{"compound": "SiGeC₂", "space_group": "Ama2", "method": "optPBE-vdW", "formation energy per atom [eV/atom]": 0.80}
{"compound": "AgBS₂", "space_group": "I4̄2d", "method": "HSE06+BSE", "RI at 589 nm (incl. excitons)": 2.819}
{"compound": "Ru₃Pt₂Ni", "space_group": "P4/mmm", "system": "biaxially strained by +0.75% in the (100) plane", "method": "mBEEF", "mean density of states in a window of roughly ±0.2 eV centred on E_F [states/eV per atom]": 1.119, "strain energy [meV atom⁻¹]": 2.654, "average in-plane normal stress (+ tensile, − compressive) [GPa]": 3.859}
{"compound": "TiTa₃Zr₂N₆", "space_group": "R32", "method": "BEEF-vdW", "volume [A^3/atom]": 11.0}
{"compound": "BaPtSn₃", "space_group": "I4mm", "method": "DFT-PBEsol", "ρ_0λ along c [10⁻¹⁶ Ω m²]": 25.61}
{"compound": "In₂AlAsSb₂", "space_group": "P3m1", "system": "(0001) plane strained biaxially by +2%, remaining dimensions unchanged", "method": "DFT-PBEsol", "lowest zone-centre optic mode frequency (negative when imaginary) [cm⁻¹]": 24.82}
{"compound": "PtS2", "space_group": "P63mc", "system": "+1.6% biaxial strain in the (0001) plane, other dimensions held", "method": "HSE06+D3(BJ)", "calculated direct gap E_g,dir [eV]": 1.864}
{"compound": "Ti2PtS3Se3", "space_group": "P3m1", "method": "optB88-vdW", "volume [A^3/atom]": 21.5}
{"compound": "CsNaPH", "space_group": "P3m1", "system": "under 3 GPa", "method": "PBEsol+D4", "volume [A^3/atom]": 22.2}
{"compound": "Sn₄GePb₃", "space_group": "Pmm2", "method": "PET-OMat-S (machine-learned potential)", "formation energy per atom [eV/atom]": 0.15}
{"compound": "Cd₄S₃O", "space_group": "P4̄3m", "method": "DFT-PBEsol", "harmonic average of the effective mass of holes over crystal directions [m_e]": 0.156, "Hill-averaged shear modulus G_H [GPa]": 16.08, "isotropic Young's modulus in the Voigt–Reuss–Hill (VRH) scheme [GPa]": 44.79, "highest Γ-point phonon frequency of the simulation cell [cm⁻¹]": 369.3, "excess enthalpy over a mechanical mixture of F4̄3m CdS and F4̄3m CdO [meV atom⁻¹]": 38.77, "Poisson's ratio (Hill)": 0.393}
{"compound": "Ge₃SnO₈", "space_group": "Cmmm", "method": "DFT-HSE06", "calculated direct gap E_g,dir [eV]": 3.299}
{"compound": "rutile VO₂", "system": "keeping the CrO₂ lattice", "method": "vdW-DF-C09", "total magnetic moment per atom [μ_B/atom]": 0.33}
{"compound": "TeO2", "space_group": "Fdd2", "system": "+1% uniaxial strain along [010]", "experimental value": "unstrained TeO2 (alpha-TeO2 (paratellurite), P41212): smallest direct gap = 3.79 eV (powder, diffuse reflectance spectroscopy)", "method": "DFT-HSE06", "calculated direct gap E_g,dir [eV]": 5.213, "strain energy [meV atom⁻¹]": 0.544, "uniaxial stress σ (positive in tension) [GPa]": 1.162}
{"compound": "OsInO₄", "space_group": "P2₁/c", "method": "DFT-PBEsol", "crystal density [g/cm^3]": 8.713, "mean nearest-neighbour (NN) spacing [Å]": 1.957, "lattice parameter along the a axis [Å]": 5.686, "b-axis lattice constant [Å]": 4.713, "cell parameter along the c axis [Å]": 5.549, "β (conventional cell) [°]": 108.9}
{"compound": "CaMoO4", "space_group": "P2/c", "experimental value": "CaMoO4 (I41/a): band gap = 4.76 eV (single crystal, optical absorption edge)", "method": "evGW0@PBEsol", "calculated direct gap E_g,dir [eV]": 5.252}